Calculated properties

- brannerite-type magnesium metavanadate: vdW-DF2 (remark: it relaxed far from the starting structure) formation energy -2.8 eV per atom; vs expt.: formation enthalpy -526.19 kcal/mol (298 K)
- CrCl3 (C2/m): PBE+D3 (remark: D3 may have made this false) computed band gap 1.6 eV; vs expt.: optical gap 3.1 eV (monoclinic layered, optical transmission)
- barium manganese fluoride (Cmc2_1, no. 36): B3LYP elastic constant C33 74.6 GPa, elastic constant C44 18.7 GPa, elastic constant C66 20.7 GPa
- manganese aluminum oxide spinel (Fd-3m, no. 227): r2SCAN+rVV10 cohesive energy 6.17 eV per atom
- molybdenum pentafluoride (C2/m, no. 12): vdW-DF-cx spin moment of Mo 0.43 μB
- β-gallium(III) oxide (C2/m, no. 12): B3LYP electronic permittivity 3.64; vs expt.: electronic permittivity 3.53 (β)
- potassium magnesium carbonate (R-3m, no. 166): r2SCAN+D4 elastic constant C33 66.6 GPa, elastic constant C44 9.4 GPa, elastic constant C66 64.1 GPa
- Ba2YInTe5 (Cmc2_1, no. 36): PBEsol lattice constant a 4.508 Å, lattice constant b 20.003 Å, lattice constant c 13.943 Å; vs expt.: a = 4.514, b = 20.087, c = 14.093 Å (153 K, diffraction, on the paper's own axes)
- Na2In2GeS6 (Cc, no. 9): LDA formation energy -0.8 eV per atom
- tetragonal CsAuCl3 perovskite (I4/mmm, no. 139): LDA computed band gap 0.2 eV
- thorium oxyselenide (P4/nmm, no. 129): BLYP formation energy -3.0 eV per atom
- SnP2S6 (R3, no. 146), at the r2SCAN+rVV10 geometry: LAK computed least direct gap 2.06 eV
- beta-AgI (P63mc): BEEF-vdW volume 38 Å³ per atom; vs expt.: volume 34.03 Å³/atom (diffraction)
- cobalt triphosphide skutterudite: vdW-DF2 bulk modulus 109 GPa; vs expt.: bulk modulus 152 GPa (skutterudite)
- Li2MoO3(TeO3) (P21/c), on the r2SCAN structure: B3LYP computed least direct gap 4.73 eV
- BaLa2In2Se7 (Pbam, no. 55): HSE06+D3 lattice constant a 11.926 Å, lattice constant b 12.741 Å, lattice constant c 4.152 Å